Q: What does r2SCAN+rVV10 give for CuHTe in P-1?
A: The magnitude of C_Q(H) is 0.221 MHz, the max. NQR freq. (H) is 0.166 MHz, the main component V_zz of the EFG tensor at Te is 32.0 ×10²¹ V/m² and the asymmetry parameter of the electric field gradient at Te is 0.09.

Q: What does r2SCAN give for Zr5Fe3 in P4/mmm?
A: The bare conduction-electron plasma energy E_p is 3.60 eV, the smallest principal value of unscreened ħω_p is 3.10 eV, the lowest bulk plasmon energy is 17.07 eV, the −ε_1/ε_2 at 633 nm is 0.12, the solar absorptance α_s (opaque) is 40 % and the T_vis of a 10 nm film is 22 %.

Task: estimate the r2SCAN result for CsSbS6 in P21/c.
Answer: r²SCAN bandgap excluding SOC 1.82 eV
As measured, it has an optical gap of 2.25 eV (at an unstated temperature).

Q: What does r2SCAN give for Al16Co3Sc4 in P4/mmm?
A: The real part of the relative permittivity at 633 nm is 4.7 and the imaginary permittivity ε″ at 633 nm is 25.

Q: What does r2SCAN give for the 99Ru Mössbauer parameters of Ru3V2Si in Cmmm?
A: The site-averaged isomer shift δ_IS (rel. to Ru metal) is -0.15 mm/s.

Task: estimate the r2SCAN+rVV10 result for C6H14Bi2I8N2O4S2 in P21.
Answer: ⟨V_Bader⟩(N) 12.4 Å3, ⟨V_Bader⟩(H) 4.2 Å3, ⟨V_Bader⟩(Bi) 24.8 Å3, ⟨V_Bader⟩(C) 6.8 Å3, ⟨V_Bader⟩(O) 17.4 Å3 and ⟨V_Bader⟩(S) 25.5 Å3

Q: What does r2SCAN+U give for CuCaBaF6 in Imma?
A: The calculated band gap E_g is 2.95 eV.

Task: estimate the r2SCAN result for ScZr2Ga9 in P4/mmm.
Answer: bulk elastic modulus 97 GPa

Task: estimate the r2SCAN+rVV10 shifted to the HSE06 gap result for HgTlNaS2 in C2/m.
Answer: refractive index n for 589 nm light polarised at 4° to the c axis 2.65, refractive index (589 nm, nearly ⊥ bc plane) 3.46 and real part of the refractive index for E ∥ b at 589 nm 3.84

Task: estimate the r2SCAN + spin-orbit coupling result for C12H10Cd2N16 in P-1.
Answer: magnitude of the valence-band spin splitting 0.00 meV, linear spin-splitting coefficient for holes 0.00 eV Å, conduction-band spin splitting Δ_c 0.00 meV and CB spin-splitting coefficient α 0.00 eV Å

Task: estimate the r2SCAN result for SnCu5Ce in Pnma.
Answer: net magnetization 0.00 μ_B/atom

Task: estimate the r2SCAN result for Co4HfMg in F-43m.
Answer: interband contribution to ε_2 at 3 eV 16 and interband contribution to ε_2 at 5 eV 8.2

Task: estimate the r2SCAN result for Ga3La5Ca in P63/mcm.
Answer: optical reflectivity R at 450 nm 61 %, optical reflectivity R at 550 nm 60 %, optical reflectivity R at 633 nm 61 % and optical reflectivity R at 650 nm 61 %

Task: estimate the r2SCAN+U result for NbMnO3F in P21/m.
Answer: net magnetization 0.00 μ_B/atom

Task: estimate the r2SCAN+U result for Mn2Ce2RaO7 in I4/mmm.
Answer: L* (CIELAB colour) 36, CIELAB red-green coordinate a* 3, CIE b* -3 and CIELAB chroma C* 4

Q: What does r2SCAN+rVV10 give for C12H16F4O4 in P-1?
A: The electron DOS effective mass is 7.0 mₑ, the N_c at 300 K is 4.7e+20 cm⁻³, the energy separation between the two lowest conduction bands is 0.14 eV, the effective mass (holes) is 32 mₑ, the valence-band density-of-states effective mass is 16 mₑ and the hole effective density of states (Nv) at 300 K is 1.6e+21 cm⁻³.